{"compound": "CdZn4S5", "space_group": "I-4m2", "method": "Stillinger-Weber (force field)", "Hill shear modulus [GPa]": 26.16, "polycrystalline Young's modulus (Hill) [GPa]": 70.31, "C11 [GPa]": 120.8, "C12 [GPa]": 49.04, "C13 [GPa]": 58.08, "C33 [GPa]": 104.1}
{"compound": "orthorhombic Sr4MnOsO8", "space_group": "Cmmm, no. 65", "method": "PBE+U", "lattice parameter a [Å]": 5.667, "b [Å]": 12.48, "lattice constant c [Å]": 5.665}
{"compound": "YTaO4", "space_group": "P-4m2", "method": "PBE", "atomic volume [Å³ per atom]": 11.6, "measured": "YTaO4 (P2/c): volume 12.22 Å³/atom (diffraction)"}
{"compound": "trigonal BaMg2Bi2", "space_group": "P-3m1, no. 164", "system": "ε_[0001] = +1.2%, uniaxial", "method": "LDA", "lowest q = 0 optical phonon frequency ν_opt (minus sign if imaginary) [cm^-1]": 51.98}
{"compound": "Ru2PtNiGe4", "space_group": "Pm", "method": "r2SCAN", "remark": "doubtful: it includes the strain energy of another functional's geometry", "heat of formation [eV atom⁻¹]": -0.35}
{"compound": "tetragonal TlNiSb2", "space_group": "P-4m2, no. 115", "method": "SevenNet-l3i5 (machine-learned potential)", "remark": "without LO-TO splitting", "highest-frequency Γ mode without LO–TO splitting [cm^-1]": 235}
{"compound": "rhombohedral Ca4Li2PbBi", "space_group": "R-3m, no. 166", "method": "LDA", "remark": "doubtful: it includes the strain energy of another functional's geometry", "heat of formation [eV atom⁻¹]": -0.50}
{"compound": "TiSiO4", "space_group": "Cmmm", "system": "on the lattice of SnSiO4", "method": "PBEsol", "average nearest-neighbor distance [Å]": 1.875, "mean distance between the titanium site and the 6 closest atoms [Å]": 1.993}
{"compound": "hexagonal NbAl", "space_group": "P-6m2, no. 187", "method": "PBE", "density of states within about 0.2 eV of the Fermi energy [states/eV per atom]": 0.672, "avg. Fermi velocity v_F [10⁵ m/s]": 4.800}
{"compound": "Ti2SeS", "space_group": "P-6m2", "method": "PBEsol", "heat of formation [eV atom⁻¹]": -1.39}
{"compound": "CaAl2", "space_group": "I4/mmm", "method": "MS2", "heat of formation [eV atom⁻¹]": -0.12, "measured": "CaAl2 (Fd-3m): formation enthalpy -0.346 eV/atom"}
{"compound": "rhombohedral In3AlO6", "space_group": "R3, no. 146", "method": "PBE+D3(BJ)", "lowest q = 0 optical phonon frequency ν_opt (minus sign if imaginary) [cm^-1]": 128.0}
{"compound": "hexagonal WN", "space_group": "P6_3/mmc, no. 194", "method": "r2SCAN", "density of states within about 0.2 eV of the Fermi energy [states/eV per atom]": 0.390, "avg. Fermi velocity v_F [10⁵ m/s]": 8.271}
{"compound": "cubic NbC", "method": "PBEsol", "density [g/cm3]": 7.938, "average nearest-neighbor distance [Å]": 2.222, "lattice parameter a [Å]": 4.444, "mean distance between the niobium site and the 6 closest atoms [Å]": 2.222, "measured": "density 7.82 g/cm³ (face-centred cubic), a = 4.469 Å (NaCl type, 293 K)"}
{"compound": "monoclinic Cd3ZnTe4", "space_group": "Cm, no. 8", "method": "r2SCAN", "average electron effective mass [m₀]": 0.10}
{"compound": "orthorhombic GeSi7", "space_group": "Pmm2, no. 25", "system": "P = 2 GPa", "method": "PET-OMat-S (machine-learned potential)", "remark": "without LO-TO splitting", "highest-frequency Γ mode without LO–TO splitting [cm^-1]": 509}
{"compound": "hexagonal VMoSe4", "space_group": "P-6m2, no. 187", "method": "rev-vdW-DF2", "atomic volume [Å³ per atom]": 20.3}
{"compound": "Nb4Zn3Al6Si3", "space_group": "Pmm2", "system": "+2% biaxial strain in the (010) plane", "method": "PBE", "density of states within about 0.4 eV of the Fermi energy [states/eV per atom]": 0.286}
{"compound": "SnBi2Te4", "system": "sheet", "method": "PBE", "mean in-plane stiffness (2D Young's modulus) [N/m]": 70.75}
{"compound": "hexagonal AlBNAs", "space_group": "P-6m2, no. 187", "method": "r²SCAN+D3(BJ)", "calculated E_gap [eV]": 0.84}
{"compound": "monoclinic Ga5Al3As2Sb6", "space_group": "Pm, no. 6", "system": "ε_[010] = +0.8%, uniaxial", "method": "PBEsol", "lattice parameter a [Å]": 7.321, "b [Å]": 4.287, "lattice constant c [Å]": 13.96, "density [g/cm3]": 4.964, "average nearest-neighbor distance [Å]": 2.569, "distance from arsenic to the closest atom in its first coordination shell [Å]": 2.480}
{"compound": "trigonal Ga3AlN4", "space_group": "P3m1, no. 156", "system": "biaxial ε_∥ = +2%, (0001) plane", "method": "r2SCAN", "remark": "without LO-TO splitting", "highest-frequency Γ mode without LO–TO splitting [cm^-1]": 763}
{"compound": "tetragonal SnGeS4", "space_group": "I-4, no. 82", "system": "ε_[100] = +2.4%, uniaxial", "method": "MACE-MPA-0 (machine-learned potential)", "atomic volume [Å³ per atom]": 27.7}
{"compound": "rhombohedral Li3CaMnAs3", "space_group": "R-3, no. 148", "method": "PBE", "remark": "doubtful", "average electron effective mass [m₀]": 1.34}